Simulation summary

Mo1 O6 W1 (space group P4/mmm) was studied in GGA-PBE (remark: doubtful), where its DOS within ~0.2 eV of E_F equals 0.084 states/eV per atom. B2 CoAl was studied in r²SCAN, where its DOS within ~0.2 eV of E_F equals 0.379 states/eV per atom and its mean Fermi speed equals 3.442 10⁵ m/s. Within GW (G₀W₀@PBE), rock-salt RbBr (space group Fm3̄m) is found to have a calculated direct gap E_g,dir of 6.870 eV. In experiments on it, the band gap is 7.4 eV (rocksalt). O4 Ta1 Y1 (space group P4̄m2) was studied in GW (G₀W₀@PBE), where its calculated direct gap E_g,dir equals 4.116 eV. In the lab, O4 Ta1 Y1 (C2/c) shows an optical gap of 5.0 eV (single crystal, absorption edge from Tauc plots of polarized transmittance). Within r²SCAN, Fe7Si4 (space group P-6m2) is found to have a DOS within ~0.4 eV of E_F of 0.597 states/eV per atom, a spin polarization near E_F of -33.02 % and a highest spin magnetic moment among all atomic sites of 2.693 Bohr magnetons. Within LDA, Al1 Ga2 N3 (space group P3̄m1) is found to have a minimum optical phonon frequency ω_min at the Γ point (imaginary modes negative) of 144.1 1/cm. In2Si2O7 (space group C2/m) (+1% biaxial strain in the (001) plane) was studied in GGA-PBE, where its E(ε) − E(0) equals 1.426 meV/atom and its ⟨σ_∥⟩ (tension positive) equals 1.815 GPa. Within PBE+D3(BJ), Mo2 Re1 S6 (space group Cm) is found to have a shortest Mo nearest-neighbour distance of 2.393 Å and a largest Mo–ligand distance in the first coordination shell of 2.428 Å.